NbWCo6 [P-6m2]
functional: DFT (r2SCAN)
bulk modulus B0: 285 GPa

NaScS2 [R-3m]
functional: PET-OMAD-S (machine-learned potential)
remark: without LO-TO splitting
ω_max(Γ): 338 1/cm

wurtzite SiC, uniaxially strained by -1.2% along [0001]
functional: GFN1-xTB (tight binding)
volume: 11 Å³/atom
measured: unstrained SiC (P63mc): volume 10.34 Å³/atom (diffraction)

CaF₂ [#225]
functional: LDA (VWN)
directional harmonic mean hole mass ⟨1/mh*⟩⁻¹: 1.890 m_e